S substituting for Cl (site 3 of 3) in a sheet of VNICl3 (8.33% S) was studied in r2SCAN, where its height between the outermost atoms equals 5.798 Å, its mean distance from the doped site to its nearest neighbour equals 2.138 Å and its change in area per atom equals -0.016 %.
A S_Se^{×} center in ordered ScSe0.25S0.75 in Cmmm, No. 65 (32 atoms per supercell) was studied in r2SCAN, where its mean outward shift of the defect site's first shell of neighbours equals -0.072 Å and its largest shift of a host atom equals 0.081 Å.
Measurements on bulk GaP0.5As0.5 (alloy, F-43m) find a band gap of 2.0 eV (300 K). Within PBEsol, a (010) slab of ordered GaP0.5As0.5 in P2_1/m, No. 11 (17.6 Å thick layer) is found to have a theoretical band gap of 0.6 eV.
Within PBEsol, a (001) slab of NiCu in I4_1/amd, No. 141 (15.7 Å thick layer) is found to have a density of states within about 0.2 eV of the Fermi level of 1.339 states/eV per atom, a spin polarisation near the Fermi level of -50.68 % and a largest spin moment on one atom of 0.424 μB.
Experiment gives Cu2SnS3 (Cc) an ionisation energy of 5.18 eV (powder, photoemission yield spectroscopy). The (010) surface of Cu2SnS3 in Fdd2 (5.7 Å film) was studied in HSE06, where its ionization energy equals 5.6 eV.
Within MACE-MPA-0 (machine-learned potential), KIrTeSe in C2/m, No. 12 is found to have a volume of 26 Å³/atom.
Within HSE06, a N_O center in Ba2ScAuO6 in Fm-3m, No. 225 (1 of 24 replaced) is found to have a theoretical widest gap near the Fermi level of 1.698 eV, a theoretical gap between filled and empty levels of 0.000 eV, a net spin moment of the cell of 1 μB and a largest spin moment on one atom of 0.757 μB.
Within r2SCAN, Ti3AlP in Cmcm, No. 63 is found to have an elastic Debye temperature of 505.6 K.